First-principles data

At the DFT (r2SCAN) level, monoclinic Sr5GdMg6O12 (strontium gadolinium magnesium oxide) in #11 shows a formation energy of -2.86 eV per atom. According to DFT (r2SCAN), orthorhombic TaReBe intermetallic in #63 has a formation energy of -0.28 eV per atom. According to hybrid DFT (HSE06), orthorhombic ordered BaSr1.5Ca0.5SiO5 in #63 has a formation energy of -3.03 eV per atom. According to DFT (r2SCAN), tetragonal ScMn2Co2Ni2Sb3 in #119 has a formation energy of -0.41 eV per atom. At the hybrid DFT (HSE06) level, AgAlO2 in Pna21 shows a formation energy of -1.98 eV per atom. According to r²SCAN+rVV10, Ba2In2Se5 in Pbca has a formation energy of -1.52 eV per atom. According to DFT (r2SCAN), orthorhombic B3PS3 in #20 has a formation energy of -0.41 eV per atom. According to r²SCANh, triclinic Rb32AcTi7O31F in #1 has a formation energy of -2.20 eV per atom. At the DFT (r2SCAN) level, trigonal Y3Cd2Ga4Si2 (yttrium cadmium gallium silicide) in #164 shows a formation energy of -0.52 eV per atom. At the DFT (r2SCAN) level, cubic Tl4Cu3CdF12 (thallium copper cadmium fluoride) in #204 shows a formation energy of -2.00 eV per atom. At the DFT (r2SCAN) level, ZrZnGa2 in P4/mmm shows a formation energy of -0.53 eV per atom. In the lab, CuFe2O4 (phase not stated) shows a formation enthalpy of -1.4291 eV/atom (single crystal, 298 K). At the DFT (r2SCAN) level, tetragonal copper(II) ferrite (CuFe2O4) in #91 shows a formation energy of -1.39 eV per atom. As measured, BaCO3 (Pnma) has a formation enthalpy of -1216 kJ/mol (298 K). At the r²SCAN+rVV10 level, rhombohedral barium carbonate (BaCO3) in #160 shows a formation energy of -2.48 eV per atom. According to DFT (r2SCAN), orthorhombic CsBaVO4 (cesium barium vanadium oxide) in #62 has a formation energy of -2.86 eV per atom. According to DFT (r2SCAN), Zr11N12 in P-3m1 has a formation energy of -1.86 eV per atom. According to r²SCAN+D4, tetragonal (CH4)(S8) in #85 has a formation energy of -0.10 eV per atom. At the DFT (r2SCAN) level, tetragonal W2NiRu intermetallic in #123 shows a formation energy of 0.03 eV per atom. In the lab, GaN (P63mc) shows a formation enthalpy of -130 kJ/mol (a quantity whose measured values have been debated). According to hybrid DFT (HSE06), rock-salt gallium(III) nitride in #225 has a formation energy of -0.08 eV per atom. According to r²SCAN+rVV10, monoclinic Li4ZnGe2TeSe6 in #9 has a formation energy of -0.85 eV per atom. At the DFT (r2SCAN) level, Mg2AlGe2P5 in P21 shows a formation energy of -0.46 eV per atom. At the DFT (r2SCAN) level, orthorhombic ZrFe4Si2 (zirconium iron silicide) in #58 shows a formation energy of -0.41 eV per atom. At the hybrid DFT (HSE06) level, In15IrO24 in C2 shows a formation energy of -1.55 eV per atom. According to DFT (r2SCAN), Ta2N3 in Cmcm has a formation energy of -1.09 eV per atom. According to DFT (r2SCAN), AcRhAsO in P4/nmm has a formation energy of -2.13 eV per atom.